Simulation summary

| Compound | Space group | Case | Theory | Remark | Result | observed |
|---|---|---|---|---|---|---|
| hexagonal hafnium zirconium nitride HfZrN2(11-20) surface | P63/mmc | 7.9 Å thick layer | GAM | - | density of states within about 0.2 eV of the Fermi energy 0.369 states/eV per atom | - |
| AgCuSnTe3 | P21/m | (010) surface, 8.6 Å film | DFT-r2SCAN | doubtful | density of states within about 0.2 eV of the Fermi energy 0.389 states/eV per atom | - |
| tetragonal intermetallic TiWCu(100) surface | P4/nmm | 4.7 Å thick layer | DFT-r2SCAN | - | density of states within about 0.2 eV of the Fermi energy 0.883 states/eV per atom | - |
| orthorhombic titanium platinum germanide TiPtGe2(010) surface | Pmc21 | 19.3 Å thick layer | r2SCAN+rVV10 | - | density of states within about 0.2 eV of the Fermi energy 0.555 states/eV per atom | - |
| MnGaSn | I4/mmm | (001) surface, 12.2 Å film | DFT-HSE06 | - | density of states within about 0.2 eV of the Fermi energy 0.340 states/eV per atom; electron spin polarization in an energy window around E_F -28.39 %; highest spin magnetic moment among all atomic sites 3.809 μ_B | - |
| tetragonal intermetallic Ag2ZnIn(100) surface | I4/mmm | 8.3 Å thick layer | r2SCAN+SOC | - | density of states within about 0.2 eV of the Fermi energy 0.351 states/eV per atom | - |
| orthorhombic intermetallic TaNbCo(110) surface | Fmmm | 8.5 Å thick layer | HSE12 | - | density of states within about 0.2 eV of the Fermi energy 0.578 states/eV per atom | - |
| tetragonal uranium palladium germanide UPd2Ge2 | I4/mmm | - | HSEsol | not the ground state | density of states within about 0.2 eV of the Fermi energy 0.617 states/eV per atom; electron spin polarization in an energy window around E_F 13.33 %; highest spin magnetic moment among all atomic sites 2.517 μ_B | ordered moment 1.97 μB (powder, for U, 4.2 K, neutron diffraction) |
| orthorhombic intermetallic Mo2RhNi(110) surface | Pmmm | 8.8 Å thick layer | TASK | - | density of states within about 0.2 eV of the Fermi energy 0.890 states/eV per atom | - |
| intermetallic InGa3 | - | (100) thin film, approximately 8 Å in thickness, {110}-oriented in the parent tetragonal frame, zinc in place of the outermost gallium | DFT-HSE06 | doubtful | density of states within about 0.2 eV of the Fermi energy 0.344 states/eV per atom | - |
| rhombohedral intermetallic Mo3Co3Al2(10-10) surface | R32 | 4.0 Å thick layer | optB88-vdW | - | density of states within about 0.2 eV of the Fermi energy 1.254 states/eV per atom | - |
| monoclinic intermetallic Hf2IrPd(001) surface | C2/m | 13.3 Å thick layer | DFT-r2SCAN | - | density of states within about 0.2 eV of the Fermi energy 0.703 states/eV per atom | - |